crystal; space group; case; method; remark; result; experiment
InAl2BP4; P3m1; +0.75% uniaxial strain along [0001]; GFN1-xTB (tight binding); -; min. optical phonon freq. at Γ (imag. as negative) 43.24 cm-1; -
W2O3S3; No. 35; -; rev-vdW-DF2; doubtful; density of states within about 0.2 eV of the Fermi energy 0.044 states/eV per atom; -
ZnCo3C; No. 221; -; DFT-LDA; -; "density of states within about 0.2 eV of the Fermi energy 0.870 states/eV per atom; spin polarisation near the Fermi level -30.27 %; maximum site-projected spin moment 0.251 μB"; -
indium(II) sulfide; -; 2D sheet; DFT (PBEsol); -; m_e* 0.24 m_e; -
ordered Cd0.5Hg0.5Se0.5Te0.5; No. 25; -; PET-OMat-S+D3(BJ) (machine-learned potential); -; average volume per atom 32 Å³/atom; -
ZnSiN2; P3m1; -; DFT (PBE); -; "C13 76.81 GPa; C33 367.4 GPa; C44 72.17 GPa; Poisson's ratio (Hill) 0.268; longitudinal sound velocity v_l (polycrystalline) 7.850 km s⁻¹; aggregate shear-wave velocity V_S 4.420 km s⁻¹"; -
K5TlV2O7; No. 7; -; PBE+U; -; formation energy from the elements -2.0 eV atom⁻¹; -
PtPdNi2Ge4; No. 6; +1% biaxial strain in the (001) plane; r2SCAN meta-GGA; -; average volume per atom 15 Å³/atom; -
ordered CdS0.5Se0.5; -; 2D sheet; DFT-LDA; -; m_e* 0.51 m_e; -
ordered Ba0.5Sr0.5ZrO3; No. 38; +1% biaxial strain in the (001) plane, other dimensions held; DFT (PBEsol); doubtful; hole effective mass (harmonic mean over directions) 1.287 m_e; -
ordered W0.5Mo0.5Se1.5Te0.5; -; 2D sheet, +1.5% uniaxial strain along a shortest lattice vector, other dimensions held; rev-vdW-DF2; doubtful; conduction band minimum below the vacuum level 4.2 eV; -
ScB5N6; P3m1; -; r2SCAN meta-GGA; doubtful: the average over energy may be far from the value at the Fermi level itself, and can even change the other way; density of states within about 0.4 eV of the Fermi energy 0.099 states/eV per atom; -
KBaF3; No. 221; -; HSE06@PBE; -; calculated band gap 6.7 eV; -
Fe3CoMn2; No. 156; -; DFT (PBEsol); -; "length of lattice vector a 2.435 Å; c lattice constant 11.65 Å; density 9.340 g/cc; mean NN distance 2.373 Å"; -
Cd2PI; No. 156; -; DFT (PBEsol); without LO-TO splitting; top zone-centre optical mode 300 cm-1; -
ZnSiO3; Ibam; -; MACE-MPA-0 (machine-learned potential); -; formation energy from the elements -2.4 eV atom⁻¹; ZnSiO3 (phase not stated): formation enthalpy -1232 kJ/mol (298 K)
CaSnCl4; No. 129; at 3 GPa; HSE06@PBE; -; calculated min. direct gap 4.075 eV; -
NbNi3; Pmmn; -; revTPSS; doubtful: it includes the strain energy of another functional's geometry; formation energy from the elements -0.3 eV atom⁻¹; formation enthalpy -130 kJ/mol (give or take 0.049, by calorimetry)
CaZn2P2; No. 164; -2% uniaxial strain along [0001]; HSE06@PBE; -; calculated band gap 1.4 eV; -
MgMnFeO4; Pmn21; -; PBE+U; -; magnetic moment 0.0 Bohr magnetons per atom; -
ZrTaC2; No. 123; -0.8% biaxial strain in the (001) plane; DFT (PBE); -; "density of states within about 0.2 eV of the Fermi energy 0.285 states/eV per atom; average v_F 7.505 10⁵ m/s; energy relative to the unstrained structure 3.483 meV per atom; direction-averaged in-plane stress σ_ip (positive for tension) -5.465 GPa"; -
Hg3Bi2; No. 164; -; PET-OMAD-S (machine-learned potential); doubtful: it relaxed to a cell whose proportions differ from the given one's by over 8%; average volume per atom 29 Å³/atom; -
HfSSe; No. 12; +1.2% shear strain between [010] and [100]; PBE+D3(BJ); -; "hole effective mass (harmonic mean over directions) 0.309 m_e; energy relative to the unstrained structure 0.154 meV per atom; τ 0.215 GPa"; -
ordered Cs0.5Rb0.5I4; No. 7; -; revPBE+D3(BJ); doubtful: it includes the strain energy of another functional's geometry; formation energy from the elements -1.1 eV atom⁻¹; -
Cu2FeSSe2; No. 156; -1% uniaxial strain along [11-20]; DFT (PBEsol); -; "length of lattice vector a 3.766 Å; c lattice constant 17.24 Å; density 5.899 g/cc; mean NN distance 2.285 Å; min. S–1NN distance 2.210 Å; maximum first-shell S–neighbour separation r_max 2.498 Å"; -
InGaAlP3; No. 156; +2.25% biaxial strain in the (11-20) plane; DFT (PBEsol); -; m_e* 0.10 m_e; -
monoclinic Ba2BiTaO6; -; -; HSE06@PBE; doubtful: the step to a band edge, which was taken from another method's bands, may not hold here; calculated band gap 3.6 eV; Ba2BiTaO6 (R-3): band gap 3.2 eV (film, 40 nm, optical absorption)
anhydrous magnesium sulfate; No. 63; -0.5% biaxial strain in the (001) plane; PET-MAD-S 1.6 (machine-learned potential); -; "energy relative to the unstrained structure 0.335 meV per atom; direction-averaged in-plane stress σ_ip (positive for tension) -1.003 GPa"; -
strontium titanium trioxide; No. 99; -; GW (G₀W₀@PBE); -; calculated band gap 3.4 eV; SrTiO3 (perovskite): band gap 3.2 eV (approximate value)
ScGa2In3N6; No. 12; +3% uniaxial strain along [001], other dimensions held; mBJ; -; m_e* 0.18 m_e; -
Ti4C3N; No. 166; -; GFN1-xTB (tight binding); -; average volume per atom 10 Å³/atom; -
YVSi3; No. 194; -; DFT (PBE); -; magnetic moment 0.0 Bohr magnetons per atom; -